With EAM (force field), we obtain for Al1 Mo6 Pt1 [P-4m2] a bulk modulus B of 231 GPa.
With PET-OMat-S (machine-learned potential), we obtain for Al1 Ga1 In1 N3 [P4mm] a bulk modulus B of 166 GPa.
Calculations on rock-salt indium nitride with PBE yield a bulk modulus B of 149 GPa. In experiments on InN (Fm-3m), the bulk modulus is 170 GPa (rocksalt).
Calculations on B2 AuCd [Pm-3m] with BLYP yield a bulk modulus B of 94 GPa.
With r2SCAN, we obtain for Cd2HgS2Te [P3m1] a bulk modulus B of 51 GPa.
Calculations on Al1 N2 Sc1 [P3m1] (with the lattice vectors of InAlN2) with PBEsol yield a bulk modulus B of 138 GPa.
With PET-MAD-S 1.6 (machine-learned potential), we obtain for As2 B4 N1 P1 [R3m] a bulk modulus B of 170 GPa.
With MACE-MPA-0 (machine-learned potential), we obtain for Ag4 Cu1 Ni1 Sn2 [Pm] a bulk modulus B of 82 GPa.
Calculations on WO2 (tungsten dioxide) [Pa-3] with PBEsol yield a bulk modulus B of 314 GPa.
Calculations on Bi1 Sb1 Te3 [Cc] with PET-MAD-S 1.6 (machine-learned potential) yield a bulk modulus B of 17 GPa.
With PBE, we obtain for cubic lead titanate (optimized from Pm-3m input geometry) a bulk modulus B of 173 GPa. As measured, PbTiO3 (tetragonal perovskite, P4mm) has a bulk modulus of 85.7 GPa (X-ray diffraction).
Calculations on BiSb3Se6 [Cm] with MACE-MPA-0+D3(BJ) (machine-learned potential) yield a bulk modulus B of 36 GPa.
Calculations on FeMo [Pm-3m] with r2SCAN yield a bulk modulus B of 200 GPa.
Calculations on theta-tantalum nitride with PBEsol yield a bulk modulus B of 365 GPa. In experiments on it, the bulk modulus is 351 GPa (powder, in situ high-pressure X-ray diffraction).
Calculations on Cd3 S4 Se3 Zn4 [R3m] with SevenNet-l3i5+D3(BJ) (machine-learned potential) yield a bulk modulus B of 62 GPa.
Calculations on Ge3 Nb1 Si7 W4 [Cm] with PET-OMat-S (machine-learned potential) yield a bulk modulus B of 192 GPa.
With PBEsol, we obtain for Bi2O2Te [I4/mmm] (on the lattice of Bi2O2Se) a bulk modulus B of 119 GPa.
With SevenNet-0+D3(BJ) (machine-learned potential), we obtain for In2 S1 Se1 [R3m] a bulk modulus B of 38 GPa.
Calculations on inverse perovskite Ba3PbO with WC yield a bulk modulus B of 40 GPa.
Calculations on CdTe [P6422] with PBEsol yield a bulk modulus B of 47 GPa. In the lab, CdTe (zincblende, F-43m) shows a bulk modulus of 42 GPa (powder, high-pressure XRD).
With r2SCAN+rVV10, we obtain for Al3 Ir1 [P-6m2] a bulk modulus B of 133 GPa.
With PET-MAD-S 1.6 (machine-learned potential), we obtain for Hf1 N1 W1 [Cm] a bulk modulus B of 265 GPa.
With PBE, we obtain for Al1 Ga1 Lu2 O6 [R3] a bulk modulus B of 144 GPa.
With PBEsol, we obtain for Ga2 In1 P3 [Imm2] (under an applied pressure of 1 GPa) a bulk modulus B of 82 GPa.